Computed values

PBEsol run on B20 MnSi, +0.5% uniaxial strain parallel to [001] finished: volume per atom = 11.3 Å³/atom; vs experimental value: unstrained MnSi (P213): volume = 11.84 Å³/atom (diffraction)